triclinic SnZrNbWS$_{8}$ [P$\bar{1}$, no. 2] by HSE06 => V/N 22.4 Å³/atom
orthorhombic Mg$_{2}$OS [Pmmn, no. 59] by HSE06 => V/N 13.8 Å³/atom
cubic intermetallic Sc$_{2}$RhZn [Fm$\bar{3}$m, no. 225] by PET-OMAD-S (machine-learned potential) => V/N 16.9 Å³/atom
tetragonal Co$_{2}$RuGeSi$_{2}$ [P4mm, no. 99] by PBEsol => V/N 11.6 Å³/atom
Ti4Ni3 [P6/mmm] by EAM (force field) => V/N 14.5 Å³/atom
monoclinic ScInGa$_{2}$N$_{4}$ (scandium indium gallium nitride) [C2/m, no. 12] by PBEsol => V/N 10.6 Å³/atom
B2 PdIn by mBEEF => V/N 17.2 Å³/atom
tetragonal WSrO$_{4}$ by r²SCAN => V/N 14.7 Å³/atom
half-Heusler FeTiTe by WC => V/N 16.6 Å³/atom
tetragonal intermetallic Rh$_{8}$PdPt [P4/m, no. 83] by MS-PBEl => V/N 13.9 Å³/atom
orthorhombic MgZn$_{5}$S$_{6}$ (magnesium zinc sulfide) [Pmm2, no. 25] by PBEsol => V/N 19.7 Å³/atom
orthorhombic intermetallic Ti$_{2}$Mo [Fmmm, no. 69] by SOGGA => V/N 15.9 Å³/atom
cubic intermetallic TaNiCo$_{4}$ [F$\bar{4}$3m, no. 216] by EAM (force field) => V/N 12.2 Å³/atom
cubic HfNb$_{3}$P$_{4}$ (hafnium niobium phosphide) [Pm$\bar{3}$m, no. 221] by PET-OMAD-S (machine-learned potential) => V/N 16.3 Å³/atom
rhombohedral Zn$_{3}$SnSe$_{3}$Te [R3m, no. 160] by LDA => V/N 26.1 Å³/atom
IrAgCu3 [Cm] by PBEsol (remark: doubtful: it relaxed to a cell whose proportions differ from the given one's by over 8%) => V/N 13.1 Å³/atom
H4NF [P63mc], at 9 GPa by HSE06 => V/N 7.6 Å³/atom [observed: H4NF (P63mc) at ambient pressure: volume = 10.17 Å³/atom (diffraction)]
cubic In$_{2}$Si$_{2}$O$_{7}$ [Fd$\bar{3}$m, no. 227] by r2SCAN+rVV10 => V/N 9.5 Å³/atom [observed: In2Si2O7 (C2/m): volume = 11.89 Å³/atom (300 K, diffraction)]
orthorhombic intermetallic LaMg [Cmcm, no. 63] by r²SCAN => V/N 32.0 Å³/atom [observed: LaMg (Pm-3m): volume = 31.29 Å³/atom (diffraction)]
cubic NiCuAs (nickel copper arsenide) [F$\bar{4}$3m, no. 216] by r2SCAN+rVV10 => V/N 13.8 Å³/atom
hexagonal CdSe, under biaxial strain of -0.5% in the (11$\bar{2}$0) plane by bond-order (force field) => V/N 27.5 Å³/atom [observed: unstrained CdSe (P63mc): volume = 28.05 Å³/atom (diffraction)]
NaPrSe2 [R-3m] by GAM => V/N 30.0 Å³/atom
orthorhombic intermetallic WMo$_{3}$ [Immm, no. 71] by LDA => V/N 15.2 Å³/atom
Sc4HfTiIn6 [I4/mmm] by HSE06 (remark: doubtful) => V/N 21.7 Å³/atom
rhombohedral CdZnSn$_{2}$O$_{6}$ (cadmium zinc tin oxide) [R3, no. 146] by HISS => V/N 11.9 Å³/atom
rhombohedral intermetallic V$_{3}$Mo$_{3}$Sn$_{2}$ [R32, no. 155] by AM05 => V/N 15.5 Å³/atom
monoclinic SrIn$_{2}$O$_{4}$ (strontium indium oxide) [C2, no. 5] by MACE-MPA-0 (machine-learned potential) => V/N 16.0 Å³/atom [observed: SrIn2O4 (Pnma): volume = 13.10 Å³/atom (diffraction)]
tetragonal intermetallic NbAu$_{2}$ [I4/mmm, no. 139] by MACE-MPA-0 (machine-learned potential) => V/N 17.7 Å³/atom [observed: NbAu2 (P6/mmm): volume = 16.69 Å³/atom (diffraction)]
orthorhombic perovskite ScLaO$_{3}$, under biaxial strain of +0.8% in the (001) plane by HSE06 => V/N 13.4 Å³/atom [observed: unstrained ScLaO3 (Pnma): volume = 13.31 Å³/atom (diffraction)]
trigonal Ti$_{6}$N (titanium nitride) [P$\bar{3}$1m, no. 162] by PET-MAD-S 1.6 (machine-learned potential) => V/N 15.5 Å³/atom
monoclinic intermetallic EuCu$_{2}$Sn$_{2}$ [C2/m, no. 12] by HSE06 => V/N 22.2 Å³/atom
Si3GeTe4I4 [P1], -1.5% biaxial strain in the (010) plane by HSE06+D3(BJ) => V/N 32.6 Å³/atom